Simulation summary

hafnium silicate (HfSiO4) (Cmmm)
functional: PW91
formation energy: -2.88 eV/atom
measured: HfSiO4 (I41/amd): formation enthalpy = -2050 kJ/mol, or -3.542 eV/atom (powder, 298 K, drop solution calorimetry)

hafnium tetraiodide (HfI4) (P2/c)
functional: PBE+D3(BJ)
remark: without LO-TO splitting
highest zone-center phonon: 187 cm-1

TiNbO4 (P-4m2)
functional: SCAN
density of states within about 0.2 eV of the Fermi level: 0.542 states/eV per atom
spin polarisation near the Fermi level: 98.27 %
largest spin moment on one atom: 0.530 μB

SrPbAsI (Pmm2), pressurized to 2 GPa
functional: DFT (PBEsol)
volume: 40.9 Å³/atom

Cs2Zn3N2Se (P6/mmm), at 4.5 GPa
functional: PET-OMAD-S+D3(BJ) (machine-learned potential)
volume: 24.2 Å³/atom

Cd2HgS2Te (P3m1)
functional: DFT (r2SCAN)
elastic constant C44: 12.38 GPa
Poisson's ratio (Hill average): 0.372
longitudinal speed of sound in a polycrystal: 3.441 km/s
transverse speed of sound in a polycrystal: 1.555 km/s
elastic Debye temperature: 170.6 K

TiVO4 (I-4m2), +2.4% biaxial strain in the (001) plane
functional: DFT (PBE)
strain normal to the (001) plane: -3.331 %

Co3ZnC (Pm-3m)
functional: PW91
density of states within about 0.2 eV of the Fermi level: 1.028 states/eV per atom
largest spin moment on one atom: 0.000 μB

ordered In0.75Al0.25Sb0.75As0.25 (Pmmm), +0.8% strain applied along the [100] axis
functional: DFT (PBEsol)
density of states within about 0.2 eV of the Fermi level: 0.534 states/eV per atom

hcp titanium, +0.8% biaxial strain parallel to (0001)
functional: DFT (PBEsol)
volume: 16.8 Å³/atom
measured: unstrained Ti (P63/mmc): volume = 17.64 Å³/atom (diffraction)

MnFeGe2 (P21), +0.8% strain applied along the [100] axis
functional: DFT (LDA)
magnetic moment: 0.74 μB/atom

Al3Ga3N4As2 (P3m1)
functional: PET-MAD-S 1.6 (machine-learned potential)
shear modulus (Hill average): 58.65 GPa
Young's modulus (Hill average): 152.7 GPa
elastic constant C11: 192.1 GPa
elastic constant C12: 83.23 GPa
elastic constant C13: 90.01 GPa
elastic constant C33: 256.1 GPa

Ba2ZrTe4 (I4/mmm)
functional: DFT (PBE)
remark: doubtful: it includes the strain energy of another functional's geometry
formation energy: -1.29 eV/atom

ordered Ge0.25Si0.75O2 (C2/m)
functional: DFT (r2SCAN)
electron effective mass: 0.47 m_e

Ag3PS4 (I-42m)
functional: DFT (r2SCAN)
formation energy: -0.26 eV/atom

hcp gold, +1.6% biaxial strain parallel to (11-20)
functional: DFT (PBE)
lattice constant a: 2.938 Å
lattice constant c: 4.951 Å
density: 18.07 g/cm³
mean distance to the nearest neighbour: 2.845 Å
shortest distance from Au to its first shell of neighbours: 2.845 Å
longest distance from Au to its first shell of neighbours: 3.001 Å
measured: unstrained Au (Fm-3m): density = 19.32 g/cm³ (cast); unstrained Au (P63/mmc): a = 2.9, c = 4.88 Å (diffraction)